{"formula": "Rb₂ThI₆", "sg": "Fm3̄m", "xc": "HSE", "computed smallest direct gap [eV]": 3.81}
{"formula": "Rb₂CuSbBr₆", "sg": "Fm3̄m", "xc": "HSEsol", "atomic volume [A^3/atom]": 31.2}
{"formula": "CrPS", "sg": "Pmn2₁", "xc": "r²SCAN", "atomic volume [A^3/atom]": 16.6}
{"formula": "Hg₂MnBr₆", "sg": "P3̄1m", "xc": "r²SCAN+rVV10", "net magnetic moment μ [Bohr magnetons per atom]": 0.00}
{"formula": "RbLi₂YF₆", "sg": "C2/m", "xc": "r²SCAN", "B_0 [GPa]": 51}
{"formula": "ZnBe₂Cl₆", "sg": "P4̄n2", "xc": "GGA-PBE", "formation energy per atom [eV per atom]": -1.37}
{"formula": "NiPdPt", "sg": "P6₃mc", "xc": "GGA-PBE", "formation energy per atom [eV per atom]": 0.02}
{"formula": "TiCoBe₂", "sg": "I4/mmm", "xc": "r²SCAN", "largest atom-resolved magnetic moment [μB]": 1.06, "magnetization [T]": 0.00, "absolute spin polarisation at the Fermi level [%]": 0.0, "lowest energy among non-FM spin configurations, referenced to FM [meV per magnetic atom]": -37}
{"formula": "fluorite-type mercuric fluoride", "xc": "HSE", "formation energy per atom [eV per atom]": -1.49, "experiment": "formation enthalpy -422.6 kJ/mol (fluorite (C1), 298.15 K)"}
{"formula": "Ni12P5", "sg": "I4/m", "xc": "r²SCAN", "atomic volume [A^3/atom]": 10.8, "experiment": "volume 11.15 Å³/atom (diffraction)"}
{"formula": "ZnMn₂O₃", "sg": "P4̄m2", "xc": "r²SCAN", "formation energy per atom [eV per atom]": -1.81}
{"formula": "Ag₂P₂O₇", "sg": "C2/m", "xc": "r²SCAN", "first-step weight loss due to O₂ release [%]": 4.1}